LuInGaAlO$_{6}$ in Cm
functional: SevenNet-0 (machine-learned potential)
E$_{form}$: -2.45 eV/atom

Si2AsP, sheet
functional: HSEsol
remark: doubtful
valence band maximum below the vacuum level: 6.02 eV

MnP-type zirconium monotelluride in Pnma
functional: PBEsol
N(E) within ~0.2 eV of E$_{F}$: 0.431 states/eV per atom

Ru$_{3}$IrO$_{8}$ in C2/m, V$_\text{Ru}^{0}$ (site 2 of 2), 24-atom cell, μ$_{i}$ = μ$_{i}$(pure element)
functional: PBE+rVV10L
remark: doubtful: it includes the strain energy of another functional's geometry
defect formation energy: 4.00 eV

molybdenum ditelluride in P2$_{1}$/m, nanosheet, 1 ML
functional: PBE
work function Φ: 4.39 eV
measured: MoTe2 (1T' (monoclinic), P21/m): work function = 4.5 eV (film, UPS)

In2AlAs3 in I-4m2
functional: PBE
E$_{form}$: -0.31 eV/atom

NbWS$_{4}$ in P-6m2, Nb-site vanadium, 1 out of 4
functional: PBE+D3(BJ)
substitutional energy: 0.55 eV

Ta3VZr4C4N4 in P3m1
functional: PBE
N(E) within ~0.4 eV of E$_{F}$: 0.636 states/eV per atom
spin polarization near E$_{F}$: 1.91 %

Y$_{2}$Sc$_{3}$N$_{5}$(100) slab in C2/m, 14.3 Å thin film
functional: LDA
remark: doubtful: it includes the strain energy of another functional's geometry
surface formation energy: 3.24 J/m^2

CoPd(10-10) slab in P-3m1, 6.8 Å thin film
functional: LDA
N(E) within ~0.2 eV of E$_{F}$: 1.199 states/eV per atom
spin polarization near E$_{F}$: -63.40 %
largest on-site spin moment: 1.858 μ_B

B20 PtAl(001) slab in P2$_{1}$3, 7.3 Å thin film
functional: PBEsol
N(E) within ~0.2 eV of E$_{F}$: 0.321 states/eV per atom

monoclinic sodium hydroxide, V$_\text{Na}^{0}$, 24-atom cell, μ$_{i}$ = μ$_{i}$(pure element)
functional: PBEsol
defect formation energy: 3.89 eV